Calculated properties

According to PBEsol, Ca1 Fe3 Si6 Sr2 (C2/m, #12) has a calculated E<sub>g</sub> of 0.0 eV.
According to r²SCAN, In2 Mg1 (Cmmm, #65) has a calculated E<sub>g</sub> of 0.0 eV.
At the LDA level, Mg1 Mo1 N2 (P6<sub>3</sub>/mmc, #194) ((10-10) in-plane biaxial strain of -1.5%) shows a calculated E<sub>g</sub> of 0.7 eV.
At the PBEsol level, kotulskite (PdTe) (P63/mmc) (-1.2% uniaxial strain along [1-100]) shows a calculated E<sub>g</sub> of 0.0 eV. When unstrained PdTe (P63/mmc) is measured, the band gap is 0 eV (a metal, no gap).
At the HSE06 level, BaCa3SbTe2Cl (Immm) shows a calculated E<sub>g</sub> of 1.3 eV.
At the HSE06 level, As1 Cd1 Se1 Y1 (R3m, #160) shows a calculated E<sub>g</sub> of 1.8 eV.
At the PBEsol level, Al2NP (Pmc21) (-3% biaxial strain in the (010) plane, other dimensions held) shows a calculated E<sub>g</sub> of 0.4 eV.
According to r²SCAN, Ge1 S6 Ti1 Zr1 (P3m1, #156) has a calculated E<sub>g</sub> of 0.4 eV.